DFT results

Ge3Sn2Se2Te3 [C2/m] by r²SCAN => average volume per atom 27 Å³/atom
hexagonal close-packed titanium, +1% biaxial strain in the (11-20) plane by spline MEAM (force field) => average volume per atom 18 Å³/atom; vs measured: unstrained Ti (P63/mmc): volume = 17.66 Å³/atom (diffraction)
Mn5Tl2Al [I4/mmm] by MACE-MPA-0 (machine-learned potential) (remark: not the ground state; doubtful: it relaxed to a cell whose proportions differ from the given one's by over 8%) => average volume per atom 16 Å³/atom
Fe2CoNi5 [Pmmm], -2.4% uniaxial strain along [001] by MEAM (force field) => average volume per atom 11 Å³/atom
C14H10P4 [P-1] by rVV10 => average volume per atom 12 Å³/atom
Pd3ZnO6 [Cmmm], -1% uniaxial strain along [010] by GGA-PBEsol => average volume per atom 11 Å³/atom
Cu9In2Ge [P4/mmm], +1% biaxial strain in the (110) plane by r²SCAN => average volume per atom 13 Å³/atom
Ag2CdGeSe3Te [Cm], -0.5% uniaxial strain along [100] by HSE => average volume per atom 28 Å³/atom